BiLiSr (P-6m2) by HISS+SOC → average volume per atom 30.2 Å^3/atom
Pd2Nb (Immm), -1% biaxial strain parallel to (100) by OFR2 → average volume per atom 15.2 Å^3/atom
AuMoZr2 (Fm-3m) by LDA → average volume per atom 18.1 Å^3/atom
SnTi2PbO6 (Amm2) by PBEsol → average volume per atom 13.1 Å^3/atom
Sn2HfS6 (R-3), P = 0.5 GPa by HSE06+D3(BJ) → average volume per atom 21.6 Å^3/atom
La4O (Pm-3m) by PET-OMat-S (machine-learned potential) → average volume per atom 28.1 Å^3/atom
MoPdNi2Ge2 (P4mm), -1% uniaxial strain along [001] by SevenNet-l3i5 (machine-learned potential) → average volume per atom 13.8 Å^3/atom
Zn3PI3 (Pm), -2.4% strain applied along the [100] axis by r2SCAN → average volume per atom 29.6 Å^3/atom
ZnIr2V (P4/mmm), +2% biaxial strain parallel to (001) by AM05 → average volume per atom 13.6 Å^3/atom
CuBa4LiC2O10 (I-42m), +1.5% strain applied along the [100] axis by r2SCAN → average volume per atom 14.2 Å^3/atom
AlRh3Y2 (R-3m) by PBEsol → average volume per atom 17.4 Å^3/atom
Ti2RuSi2 (Immm) by r2SCAN → average volume per atom 14.7 Å^3/atom
SnPdPtMg (F-43m) by HSEsol → average volume per atom 16.3 Å^3/atom
α-titanium, -0.8% strain applied along the [1-100] axis by MACE-MPA-0 (machine-learned potential) → average volume per atom 17.3 Å^3/atom; vs experiment: unstrained Ti (P63/mmc): volume = 17.64 Å³/atom (diffraction)
GaTi2 (P-62m) by PET-OMat-S (machine-learned potential) → average volume per atom 16.7 Å^3/atom; vs experiment: GaTi2 (P63/mmc): volume = 16.15 Å³/atom (diffraction)
BiLa3Sc4O12 (P1), -1% biaxial strain parallel to (001) by PET-MAD-S 1.6 (machine-learned potential) → average volume per atom 13.2 Å^3/atom